{"compound": "MoTiV₂", "space_group": "Fm3̄m", "method": "r2SCAN meta-GGA", "D(E) averaged from about 0.2 eV below to about 0.2 eV above EF [states/eV per atom]": 1.716, "⟨vF⟩ [10⁵ m/s]": 3.630, "directionally averaged bare plasma frequency [eV]": 7.220, "(ρλ)_avg over directions [10⁻¹⁶ Ω m²]": 4.000}
{"compound": "RaPbSO6", "space_group": "P312", "method": "HSE06 hybrid DFT", "calculated direct band gap [eV]": 2.895}
{"compound": "Mg2AgSb", "space_group": "Fm-3m", "method": "PET-MAD-S 1.6 (machine-learned potential)", "remark": "without LO-TO splitting", "maximum zone-center phonon frequency (no LO-TO splitting) [cm^-1]": 195}
{"compound": "MgCu2SnSe4", "space_group": "I-4", "system": "+1.5% shear strain between [110] and [001]", "method": "r2SCAN meta-GGA", "average distance from each atom to its closest neighbor [Å]": 2.457, "smallest first-neighbour distance of copper [Å]": 2.413, "longest Cu–neighbour distance in the first coordination sphere [Å]": 2.434}
{"compound": "PdPtS₈Sn₂", "space_group": "P1̄", "method": "PET-MAD-S 1.6+D3(BJ) (machine-learned potential)", "lowest zone-centre optic mode frequency (negative when imaginary) [cm^-1]": 80.19}
{"compound": "BaCaAuGa", "space_group": "R3m", "method": "r2SCAN meta-GGA", "300 K lattice-scattering resistivity in the basal plane [μΩ·cm]": 49.56, "c-axis resistivity due to electron-phonon scattering at room temperature [μΩ·cm]": 102.6, "λe-ph": 0.427, "electron MFP at room temperature [nm]": 5.068}
{"compound": "Pd2Tl3", "space_group": "P-3m1", "method": "optB88-vdW", "calculated band-gap energy [eV]": 0.00}
{"compound": "L12 MnNi₃", "system": "-1.6% biaxial strain in the (001) plane", "method": "optB88-vdW", "cell volume per atom [Å^3/atom]": 11.1, "measured": "unstrained MnNi3 (Pm-3m): volume 11.60 Å³/atom (diffraction)"}
{"compound": "Ge3C", "space_group": "R-3m", "system": "+0.8% biaxial strain in the (0001) plane", "method": "HISS", "cell volume per atom [Å^3/atom]": 17.0}
{"compound": "BiGeTe₃", "space_group": "R3̄", "method": "r2SCAN+D3(BJ)", "lattice constant a [Å]": 7.362, "lattice constant c [Å]": 21.69, "mass per unit volume [g/cm3]": 6.501, "average distance from each atom to its closest neighbor [Å]": 2.670, "smallest first-neighbour distance of tellurium [Å]": 2.591, "longest Te–neighbour distance in the first coordination sphere [Å]": 2.591}
{"compound": "Hg2Cd3S4Se", "space_group": "R3m", "system": "+2% biaxial strain in the (0001) plane", "method": "Stillinger-Weber (force field)", "remark": "without LO-TO splitting", "maximum zone-center phonon frequency (no LO-TO splitting) [cm^-1]": 365}
{"compound": "CdK₂MgP₂", "space_group": "P4̄m2", "method": "GW (G0W0 from r2SCAN)", "calculated direct band gap [eV]": 1.950}
{"compound": "AsS₃Sc", "space_group": "R3c", "method": "TASK", "electron effective mass m* [m0]": 1.59}
{"compound": "SrZnInSi2", "space_group": "Imm2", "method": "HSE06 hybrid DFT", "D(E) averaged from about 0.2 eV below to about 0.2 eV above EF [states/eV per atom]": 0.194}
{"compound": "Al₄As₅B", "space_group": "R3m", "method": "DFT (PBEsol)", "lowest zone-centre optic mode frequency (negative when imaginary) [cm^-1]": 49.36}
{"compound": "PdCu5", "space_group": "P-62m", "method": "DFT (PBEsol)", "ρ0λ along c [10⁻¹⁶ Ω m²]": 9.575}
{"compound": "Ag₂AuMg₃", "space_group": "P4/mmm", "method": "HSE06 hybrid DFT", "calculated band-gap energy [eV]": 0.00}
{"compound": "Pd3SeS5", "space_group": "P3m1", "method": "rVV10", "c44 [GPa]": 23.61, "Poisson's ratio νH in the Hill approximation": 0.284}
{"compound": "STe₅W₃", "space_group": "Cm", "method": "PBE0-1/3", "calculated band-gap energy [eV]": 2.29}
{"compound": "CuFe₂Pd₄Pt", "space_group": "Cmmm", "system": "at 8 GPa", "method": "EAM (force field)", "cell volume per atom [Å^3/atom]": 13.0}
{"compound": "Al₃Ca₂Ge", "space_group": "P6̄m2", "method": "TASK", "D(E) averaged from about 0.2 eV below to about 0.2 eV above EF [states/eV per atom]": 0.343}
{"compound": "CdHg₄Mg₂S₇", "space_group": "R3m", "system": "+1.5% biaxial strain in the (0001) plane", "method": "DFT (PBEsol)", "lowest zone-centre optic mode frequency (negative when imaginary) [cm^-1]": 17.31}
{"compound": "GaOs", "space_group": "Pm3̄m", "system": "on the lattice of FeGa", "method": "PET-OMat-S (machine-learned potential)", "remark": "without LO-TO splitting", "maximum zone-center phonon frequency (no LO-TO splitting) [cm^-1]": 281}
{"compound": "AsP₁₁Sr₄", "space_group": "P1", "system": "on the lattice of Ba4AsP11", "method": "DSH", "calculated direct band gap [eV]": 2.287}